{"formula": "D022-TiGa3", "sg": "I4/mmm", "xc": "r2SCAN meta-GGA", "volume [Å^3/atom]": 15, "measured": "volume = 15.75 Å³/atom (diffraction)"}